DFT results

ZnSe in Fm-3m by r²SCAN+rVV10 -> volume 18.5 Å³ per atom; vs experiment: ZnSe (F-43m): volume = 22.55 Å³/atom (diffraction)
orthorhombic PtPbO₃ in Pnma by r2SCAN -> volume 13.8 Å³ per atom
orthorhombic Ba₃SiS in Pnma by r²SCAN+rVV10 -> volume 38.8 Å³ per atom
tetragonal CoMoBaAs₂ in I4̄m2 by r2SCAN -> volume 21.4 Å³ per atom
cubic Zr₃LiN₄ in Pm3̄m by r2SCAN -> volume 11.4 Å³ per atom
orthorhombic AlPS₄ (aluminium thiophosphate) in I222 by rev-vdW-DF2 -> volume 24.3 Å³ per atom; vs experiment: AlPS4 (P222): volume = 23.99 Å³/atom (diffraction)
tetragonal MgLi₂GeS₄ in I4̄ by r2SCAN -> volume 20.9 Å³ per atom
tetragonal In₆Cu₅ in P4/mmm by PBE -> volume 18.9 Å³ per atom
orthorhombic LaI₃ (lanthanum(III) iodide) in Cmcm by r²SCAN+rVV10 -> volume 39.1 Å³ per atom
tetragonal PdHf₂Ge₂ in I4/mmm by r2SCAN -> volume 18.8 Å³ per atom
rhombohedral PbIrRbH₆ in R3m by r2SCAN -> volume 15.1 Å³ per atom
orthorhombic NaRbSiO₃ in Aea2 by r2SCAN -> volume 16.6 Å³ per atom
monoclinic PdWP₈ in C2 by r2SCAN -> volume 17.0 Å³ per atom
orthorhombic BiNa₂K in Pnma by r²SCAN+rVV10 -> volume 35.1 Å³ per atom
monoclinic H₂F₅Cl in Cm by r²SCAN+D4 -> volume 13.1 Å³ per atom
orthorhombic Na₂Ge₃O₇ in Cmc2₁ by r²SCAN+rVV10 -> volume 14.9 Å³ per atom
tetragonal AlLiSiS₄ in I4̄ by r2SCAN -> volume 21.3 Å³ per atom
rhombohedral PtCeN in R3̄m by r2SCAN -> volume 18.6 Å³ per atom
tetragonal Be₃ZnTe₄ in I4̄2m by r2SCAN -> volume 24.0 Å³ per atom
orthorhombic La₃Si₃H₂ in Cmcm by r²SCAN+rVV10 -> volume 19.8 Å³ per atom
cubic GaInPt in F4̄3m by r2SCAN -> volume 19.8 Å³ per atom
wurtzite-derived Mg₂SbN₃ by HSE06 -> volume 13.4 Å³ per atom
tetragonal Fe₄Nb₄Si₇ in I4/mmm by r2SCAN -> volume 13.2 Å³ per atom
Sr2YSbO6 in P21/c by r2SCAN -> volume 14.1 Å³ per atom